When Ga2Al2P3Sb [No. 160] is calculated with r2SCAN meta-GGA, the computed VBM–CBM gap is 0.2 eV. We ran LAK on K2Na2SeTe [No. 99] and found that its ΔHf is -1.2 eV/atom. When ScHfNO2 [No. 24] is calculated with GGA-PBEsol (remark: without LO-TO splitting), the highest optical phonon frequency at Γ is 848 cm-1. We ran mBEEF on ZrPd2Zn3 [No. 99] (remark: doubtful: it includes the strain energy of another functional's geometry) and found that its ΔHf is -0.5 eV/atom. We ran r2SCAN+rVV10 on GaAlTeS [No. 156] (remark: doubtful) and found that its effective mass of electrons is 0.50 m₀. We ran HSE06 hybrid DFT on CoNiCd2 [P4/mmm] and found that its ΔHf is 0.4 eV/atom. When PtRh3Cu2Al6 [No. 107] is calculated with PET-OMAD-S (machine-learned potential), the θD from the mean sound velocity is 383.6 K. When GeS2 [No. 152] (under biaxial strain of +0.75% in the (0001) plane) is calculated with HSE06 hybrid DFT (remark: without LO-TO splitting), the highest optical phonon frequency at Γ is 419 cm-1. We ran MACE-MPA-0 (machine-learned potential) on Y4AgZn [No. 123] and found that its elastic tensor component C44 is 31.51 GPa, its Hill-averaged Poisson ratio is 0.284, its isotropic aggregate VP is 3.906 km s⁻¹, its polycrystalline shear wave velocity is 2.145 km s⁻¹ and its θD from the mean sound velocity is 236.9 K. We ran GGA-PBEsol on Rb2H2Te [No. 15] and found that its bulk modulus B is 13 GPa. We ran vdW-DF-C09 on Zr4Mo [No. 12] (cell parameters taken from Ta4Mo) and found that its electronic DOS in a window of about ±0.2 eV centered on the Fermi energy is 1.132 states/eV per atom. When Al5As4Sb [I-4m2] is calculated with mBJ, the effective mass of electrons is 0.40 m₀. We ran r2SCAN meta-GGA on Ti2TaPd [No. 123] and found that its electronic DOS in a window of about ±0.2 eV centered on the Fermi energy is 0.807 states/eV per atom, its average electron speed at the Fermi level is 4.142 10⁵ m/s, its direction-averaged Drude plasma frequency is 5.285 eV, its Drude ħω_p (ab-plane component) is 5.916 eV, its Drude ħω_p (c-axis component) is 3.713 eV and its orientationally averaged ρλ figure of merit is 8.518 10⁻¹⁶ Ω m². We ran r2SCAN+D3(BJ) on Sn2TiSe4Te2 [No. 12] and found that its V/N is 27 Å^3/atom. When Rh (Fm-3m) is measured, the volume is 13.75 Å³/atom (diffraction). We ran MEAM (force field) on Rh [Im-3m] and found that its V/N is 14 Å^3/atom. When MgTiN2 [No. 166] (under biaxial strain of +2% in the (0001) plane) is calculated with GGA-PBEsol, the V/N is 10 Å^3/atom. We ran r2SCAN+SOC on Zn4OTe3 [No. 215] (under biaxial strain of +3% in the (001) plane) (remark: doubtful) and found that its electronic DOS in a window of about ±0.2 eV centered on the Fermi energy is 0.148 states/eV per atom. When CaIn2O4 [P21/m] is calculated with GGA-PBEsol, the hole effective mass (harmonic mean over directions) is 1.815 m₀, the shear modulus (VRH average) is 38.73 GPa, the Young's modulus (Voigt–Reuss–Hill average) is 103.0 GPa, the Hill-averaged Poisson ratio is 0.330 and the isotropic aggregate VP is 5.211 km s⁻¹. We ran r2SCAN meta-GGA on 3R-ScCuO2 (-2.4% strain along [1-100], no Poisson relaxation) and found that its strain energy per atom is 5.287 meV atom⁻¹ and its uniaxial stress (tension positive) is -5.641 GPa. When TaSiP [No. 129] is calculated with r2SCAN meta-GGA, the a-axis length is 3.425 Å, the lattice constant c is 7.714 Å, the calculated density is 8.808 g/cm^3 and the mean nearest-neighbour (NN) spacing is 2.551 Å. We ran MACE-MPA-0 (machine-learned potential) on Nb3Zn2 [I4/mmm] (remark: without LO-TO splitting) and found that its highest optical phonon frequency at Γ is 195 cm-1. We ran HSE06 hybrid DFT on Li9NS3 [No. 221] and found that its computed minimum direct band gap is 3.511 eV. When CsCl-type CaPd is calculated with DFT-LDA (remark: doubtful), the average electron speed at the Fermi level is 4.269 10⁵ m/s. When Co4NiAu [No. 123] is calculated with r2SCAN meta-GGA, the polycrystalline shear wave velocity is 2.603 km s⁻¹ and the θD from the mean sound velocity is 378.7 K.